Computed values

crystal & symmetry & case & method & remark & result & measured \\
\hline
Ti & P6/mmm & - & PET-OMAD-S (machine-learned potential) & - & G$_{Hill}$ 51.62 GPa; Young's modulus (Voigt–Reuss–Hill average) 132.5 GPa; elastic tensor component C$_{11}$ 191.8 GPa; elastic tensor component C$_{12}$ 78.25 GPa; elastic tensor component C$_{13}$ 45.07 GPa; elastic tensor component C$_{33}$ 197.4 GPa & shear modulus 60 GPa (polycrystal, resonant ultrasound), Young's modulus 152 GPa (polycrystal, resonant ultrasound), C11 178.9 GPa (300 K, measured polycrystal stiffness), C12 90.2 GPa (300 K, measured polycrystal stiffness), C13 60.8 GPa (300 K, measured polycrystal stiffness), C33 228.4 GPa (300 K, measured polycrystal stiffness) \\
rhombohedral Al$_4$C$_3$ & - & - & GGA-PBEsol & - & lattice parameter along the a axis 3.338 Å; unit-cell edge length c 24.99 Å; theoretical density 2.974 g cm⁻³; mean nearest-neighbor separation 1.967 Å; shortest bond length from Al to its first coordination sphere 1.921 Å; maximum first-shell Al–neighbour separation r$_{max}$ 2.169 Å & a = 3.33, c = 24.94 Å (D71), density 2.99 g/cm³ (hexagonal) \\
TaMo$_3$ & Cmmm, no. 65 & - & GGA-PBEsol & - & electron-phonon resistivity at 300 K 5.2 μΩ cm & - \\
RuSe2 & Pa-3 & at 6 GPa & GGA-PBEsol & - & G$_{Hill}$ 110.0 GPa; Young's modulus (Voigt–Reuss–Hill average) 276.6 GPa; elastic tensor component C$_{11}$ 390.4 GPa; elastic tensor component C$_{12}$ 90.09 GPa; elastic tensor component C$_{44}$ 89.15 GPa; Poisson's ratio (Voigt–Reuss–Hill average) 0.258 & - \\
KTaS$_3$ & Pm-3m, no. 221 & - & r²SCAN & - & average volume per atom 22.7 Å3/atom & - \\
ordered Cs$_{0.5}$Rb$_{1.5}$PdC$_2$ & Cm, no. 8 & - & GGA-PBEsol & - & S-wave velocity of the polycrystalline material 1.862 km/s; elastic Debye temperature θ$_D$ 208.2 K & - \\
L10 PdZn & P4/mmm, no. 123 & - & GGA-PBE & - & N(E) within ~0.2 eV of E$_F$ 0.221 states/eV per atom; average Fermi velocity 10.19 10⁵ m/s; G$_{Hill}$ 48.96 GPa; Young's modulus (Voigt–Reuss–Hill average) 131.7 GPa; elastic tensor component C$_{11}$ 209.5 GPa; elastic tensor component C$_{12}$ 90.45 GPa & - \\
BGaP$_2$ & P-4m2, no. 115 & - & PBE+D3(BJ) & - & harmonic average of the effective mass of holes over crystal directions 0.248 m_e & - \\
NiCu & I4$_1$/amd, no. 141 & - & EAM (force field) & - & average volume per atom 11.3 Å3/atom & - \\
bcc Mo & - & at p = 7.5 GPa & PET-OMAD-S (machine-learned potential) & - & longitudinal sound velocity v$_l$ (polycrystalline) 6.284 km/s; S-wave velocity of the polycrystalline material 3.062 km/s; elastic Debye temperature θ$_D$ 416.0 K & Mo (Im-3m) at ambient pressure: Debye temperature 460 K (calorimetric, low-temperature specific heat); Mo (bcc, Im-3m) at ambient pressure: longitudinal speed of sound 6.47 km/s (polycrystal), transverse speed of sound 3.41 km/s (at 2.25 MHz) \\
ordered ZnS$_{0.5}$Te$_{0.5}$ & P-4m2, no. 115 & ε$_{biax}$ = +3% in the (001) plane & GGA-PBEsol & - & lattice parameter along the a axis 4.173 Å; unit-cell edge length c 5.478 Å; theoretical density 5.055 g cm⁻³; mean nearest-neighbor separation 2.450 Å; shortest bond length from Zn to its first coordination sphere 2.400 Å; maximum first-shell Zn–neighbour separation r$_{max}$ 2.601 Å & - \\
ordered CdS$_{0.5}$Te$_{0.5}$ & P-4m2, no. 115 & - & GW (G0W0@PBE) & - & calculated minimum direct energy gap 1.091 eV & - \\
full-Heusler HfNi$_2$Sn & - & - & GGA-PBEsol & - & average volume per atom 14.8 Å3/atom & volume 15.19 Å³/atom (diffraction) \\
zinc-blende GaAs & - & +1.5% [110]/[001] shear strain & GGA-PBEsol & - & mean nearest-neighbor separation 2.456 Å; shortest bond length from As to its first coordination sphere 2.456 Å; maximum first-shell As–neighbour separation r$_{max}$ 2.472 Å & - \\
Mo$_3$Ag & Pm-3n, no. 223 & - & PET-OMat-S (machine-learned potential) & - & minimum optical phonon frequency ω$_{min}$ at the Γ point (imaginary modes negative) 76.77 1/cm & - \\
zinc-blende ZnSe & - & ε$_{biax}$ = +1% in the (111) plane & GGA-PBEsol & - & average volume per atom 22.6 Å3/atom & unstrained ZnSe (F-43m): volume 22.55 Å³/atom (diffraction) \\
ordered Ti$_{0.5}$Hf$_{0.5}$C & P4/mmm, no. 123 & - & GGA-PBEsol & - & heat of formation -0.90 eV/atom & - \\
alpha-GeTe & R3m, no. 160 & ε$_{biax}$ = +1% in the (11-20) plane & PBE0@PBE & - & calculated minimum direct energy gap 1.296 eV & - \\
ordered Ge$_{0.5}$Si$_{0.5}$C & R3m, no. 160 & ε$_{biax}$ = +2.4% in the (0001) plane & SCAN & - & harmonic average of the effective mass of holes over crystal directions 0.351 m_e; energy difference ΔE with respect to the unstrained lattice 19.45 meV atom⁻¹; avg. in-plane stress (+ = tension) 11.18 GPa & - \\
ZrNiGe & F-43m, no. 216 & in the TiNiGe lattice & GGA-PBEsol & - & mean nearest-neighbor separation 2.421 Å; mean distance d$_{avg}$ of the 4 nearest atoms from the Zr site 2.421 Å & - \\
hcp Y & P63/mmc & - & PBE+rVV10L & - & N(E) within ~0.2 eV of E$_F$ 1.968 states/eV per atom; average Fermi velocity 2.586 10⁵ m/s; direction-averaged Drude plasma frequency 3.994 eV; unscreened plasma energy in the basal plane 3.346 eV; c-axis Drude plasma frequency 5.045 eV; ρ × λ (directional average) 10.31 10⁻¹⁶ Ω m² & - \\
TiTaRu$_2$ & P4/mmm, no. 123 & - & PET-OMat-S (machine-learned potential) & without LO-TO splitting & highest-frequency Γ mode without LO–TO splitting 270 1/cm & - \\
In2GaP3 & I-4m2 & - & GGA-PBE & - & harmonic average of the effective mass of holes over crystal directions 0.127 m_e & - \\
MgCu2-type LaAl$_2$ & - & - & GGA-PBEsol & - & electron-phonon resistivity at 300 K 51.1 μΩ cm & - \\